Formula	Symmetry	System	Method	Remark	Result	observed
Nb2Mo3Co3	Amm2	-	r2SCAN	doubtful: it includes the strain energy of another functional's geometry	E_form 0.30 eV atom⁻¹	-
K3Cl2I	P-6m2	at 8 GPa	LDA	-	unit-cell edge length a 3.931 angstrom; lattice parameter c 11.36 angstrom; ρ 3.443 g/cm3; average nearest-neighbor distance ⟨d_NN⟩ 2.908 angstrom; distance from iodine to the closest atom in its first coordination shell 3.140 angstrom; distance from iodine to the furthest atom in its first coordination sphere 3.140 angstrom	-
BaPbPI	Pmm2	-	LDA	doubtful: it includes the strain energy of another functional's geometry	E_form -0.64 eV atom⁻¹	-
B20 MnSi	-	-1.2% uniaxial strain along [110]	LDA	-	near-Fermi-level density of states (DOS, window half-width ≈ 0.2 eV) 0.655 states/eV per atom; spin polarization ratio near the Fermi energy -41.70 %; largest single-site spin moment (m_max) 1.074 Bohr magnetons	unstrained MnSi (B20, P213): ordered moment 0.4 μB (for Mn, approximate, helical ordered state)
rock-salt LaS	-	-	PET-OMat-S (machine-learned potential)	-	volume per atom 25.4 Å³/atom	volume 24.24 Å³/atom (diffraction)
EuSnNP	P3m1	-	PBE	-	near-Fermi-level density of states (DOS, window half-width ≈ 0.2 eV) 0.902 states/eV per atom; Fermi velocity averaged over the Fermi surface 1.562 10⁵ m/s; largest single-site spin moment (m_max) 6.361 Bohr magnetons	-
CoCuAl2	Cmme	-	LDA (VWN)	-	near-Fermi-level density of states (DOS, window half-width ≈ 0.2 eV) 0.118 states/eV per atom	-
ZrSn3S8	-	two-dimensional structure, -0.75% uniaxial strain in its plane, at right angles to a shortest lattice vector	PBE0@PBE	-	electron affinity χ 5.24 eV	-
SnGe3Si2N8	Pm	-1% uniaxial strain along [100]	HSE06@PBE	-	theoretical band-gap energy 3.59 eV	-
L12 MnNi3	Pm-3m	-	PBEsol	-	E_form -0.08 eV atom⁻¹	-
Ti2MoWCN	Imm2	-	PBE	-	near-Fermi-level density of states (DOS, window half-width ≈ 0.2 eV) 0.809 states/eV per atom	-
HfTiO4	Pmmm	-	PET-OMat-S (machine-learned potential)	-	volume per atom 11.7 Å³/atom	-
Sn2Ge2SSe3	Pm	+3% biaxial strain in the (001) plane	rVV10	-	directionally averaged hole effective mass (harmonic mean) 0.759 mₑ; energy difference ΔE with respect to the unstrained lattice 10.09 meV atom⁻¹; mean in-plane normal stress in the tension-positive convention 1.887 GPa	-
W3ReTe8	P-6m2	at 1.5 GPa	r2SCAN	doubtful	near-Fermi-level density of states (DOS, window half-width ≈ 0.4 eV) 0.269 states/eV per atom	-
BHfN2Cl	I-4m2	-	HSEsol	-	theoretical band-gap energy 4.08 eV	-
Pb5STe4	I4/mmm	+1.5% biaxial strain in the (001) plane, other dimensions held	PBE	-	CBM effective mass 0.20 mₑ	-
NbSiC2	P-4m2	-	PET-OMat-S (machine-learned potential)	without LO-TO splitting	highest Γ-point phonon frequency 701 cm⁻¹	-
Sr2TiN2Br2	I4/mmm	-	PBEsol	-	unit-cell edge length a 4.100 angstrom; lattice parameter c 16.25 angstrom; ρ 4.997 g/cm3; average nearest-neighbor distance ⟨d_NN⟩ 2.424 angstrom; distance from strontium to the closest atom in its first coordination shell 2.601 angstrom; distance from strontium to the furthest atom in its first coordination sphere 2.601 angstrom	-
Y2CrMnO6	P-6m2	-	MACE-MPA-0 (machine-learned potential)	-	bulk modulus B_0 156 GPa	-
SrFeCO2	P4/mmm	spins alternating (100) planes	PBE	-	lattice parameter c 4.028 angstrom; ρ 5.232 g/cm3; average nearest-neighbor distance ⟨d_NN⟩ 2.079 angstrom	-
RuCoNi2Al4	R-3m	+1.6% biaxial strain in the (0001) plane	r2SCAN	-	net magnetic moment μ 0.21 μ_B/atom	-
PbSnSbBi	R3m	-	WC	-	near-Fermi-level density of states (DOS, window half-width ≈ 0.2 eV) 0.532 states/eV per atom; Fermi velocity averaged over the Fermi surface 6.522 10⁵ m/s	-
AlB5N4P2	Amm2	-	PBE+D3(BJ)	-	theoretical band-gap energy 0.30 eV	-
Ti2W5	Fmmm	+1% uniaxial strain along [100]	PET-OMAD-S (machine-learned potential)	-	energy difference ΔE with respect to the unstrained lattice 1.007 meV atom⁻¹; axial stress under uniaxial loading (tensile positive) 2.062 GPa	-
KSrHfBiO6	F-43m	+0.75% biaxial strain in the (001) plane	r2SCAN	doubtful	directionally averaged hole effective mass (harmonic mean) 1.323 mₑ	-
Sr2FeB2O6	P2_1/c	-	PBE+U	-	unit-cell edge length a 5.930 angstrom; length of lattice vector b 8.910 angstrom; lattice parameter c 6.191 angstrom; lattice angle β of the conventional cell 117.3 °	-
AgY2Ge2	P4/mbm	-1% biaxial strain in the (100) plane	PET-OMAD-S (machine-learned potential)	-	energy difference ΔE with respect to the unstrained lattice 1.771 meV atom⁻¹; mean in-plane normal stress in the tension-positive convention -1.328 GPa	-
InGaAsSb	R3m	-	PBE	-	unit-cell edge length a 4.387 angstrom; lattice parameter c 21.48 angstrom; ρ 5.305 g/cm3; average nearest-neighbor distance ⟨d_NN⟩ 2.590 angstrom	-
NbRh	Pmma	-	SCAN	-	near-Fermi-level density of states (DOS, window half-width ≈ 0.2 eV) 0.894 states/eV per atom; Fermi velocity averaged over the Fermi surface 4.291 10⁵ m/s	-
In3AlN4	P3m1	-	PET-OMAD-S (machine-learned potential)	-	E_form -0.30 eV atom⁻¹	-
Al	-	-	revPBE+D3(BJ)	-	c44 52.75 GPa	C44 28.3 GPa (fcc, single crystal)
Bi2S3	R-3m	-	PET-OMat-S (machine-learned potential)	-	E_form 0.29 eV atom⁻¹	Bi2S3 (Pnma): formation enthalpy -143.1 kJ/mol, or -0.2966 eV/atom (298 K, tabulated standard enthalpy of formation)